Simulation summary

KSrIrH6 in F-43m
functional: r2SCAN
average electron effective mass: 0.60 m_0

Pd2B in Pnnm, -1% uniaxial strain along [001]
functional: PBEsol+SOC
mean density of states in a window of roughly ±0.2 eV centred on E_F: 0.274 states/eV per atom

Pb4CdSTe4 in R3m, strained +1.2% in shear between [11-20] and [1-100]
functional: PBEsol
remark: without LO-TO splitting
highest optical phonon frequency at Γ: 187 cm⁻¹

NbFe2In in Fm-3m, ε_biax = +2% in the (110) plane
functional: r2SCAN
mean atomic volume: 14 Å³/atom

Bi2S2Se in R-3m, uniaxial strain ε = +0.8% along [1-100]
functional: rev-vdW-DF2
remark: without LO-TO splitting
highest optical phonon frequency at Γ: 246 cm⁻¹

BaSnS2 in P21/m
functional: r2SCAN
transverse sound velocity v_t of the polycrystalline aggregate: 1.821 km s⁻¹
Debye temperature from elastic constants: 196.2 K
measured: BaSnS2 (monoclinic, P21/c): Debye temperature 198 K (powder, calorimetric, heat capacity)

Sr4N2HI in R-3m, fixed Ba4N2HI cell
functional: r2SCAN
calculated bandgap energy: 1.9 eV

Ra2ZnSeO6 in Fm-3m
functional: r2SCAN
mean atomic volume: 13 Å³/atom

Ta2NbRh in P4/mmm
functional: HSE06
ΔH_f: -0.4 eV atom⁻¹

Ga4Al3P3Sb4 in R3m
functional: r2SCAN+D3(BJ)
ΔH_f: -0.3 eV atom⁻¹

kotulskite (PdTe) in P63/mmc, uniaxial strain ε = -2.25% along [0001]
functional: HISS
calculated bandgap energy: 0.0 eV
measured: unstrained PdTe (NiAs type, P63/mmc): band gap 0 eV (a metal, no gap)

Tl2S in P-3m1, fixed Tl2Se cell
functional: PBEsol
mean density of states in a window of roughly ±0.2 eV centred on E_F: 0.027 states/eV per atom

PbZnSnTe3 in Imm2, fixed PbCdSnTe3 cell
functional: r2SCAN
lowest zone-center optical phonon frequency (negative if imaginary): -101.9 cm⁻¹

K2FeGeTe4 in I-42m, uniaxial strain ε = +0.5% along [001]
functional: PBEsol
maximum local spin moment: 3.240 Bohr magnetons
strain energy: 0.133 meV per atom
stress along the uniaxial loading direction (positive for tension): 0.271 GPa

Na3In3Se4S2 in C2/m
functional: r2SCAN
ΔH_f: -1.0 eV atom⁻¹

Y2AlSi2 in Immm
functional: vdW-DF3-opt1
ΔH_f: -0.8 eV atom⁻¹